Benchmark for ScMn6Ge6 (P6/mmm)

Volume. Calculations give 13.23 Å³/atom with LDA, 14.16 Å³/atom with PBE, 14.17 Å³/atom with PET-OMat-S (machine-learned potential), 14.19 Å³/atom with MACE-MPA-0 (machine-learned potential) and 14.15 Å³/atom with r²SCAN. Measurements give 14.33 Å³/atom (diffraction).

Lattice constant a. Calculations give 5.105 Å with r²SCAN and 5.124 Å with PBE. In the lab it is 5.176 Å (HfFe6Ge6 type), 5.168 Å (1.5 K, neutron powder diffraction), 5.161 Å (300 K, neutron powder diffraction) and 5.177 Å.

Lattice constant c. Calculations give 8.121 Å with r²SCAN and 8.101 Å with PBE. In the lab it is 8.084 Å and 8.09 Å (1.5 K, neutron powder diffraction).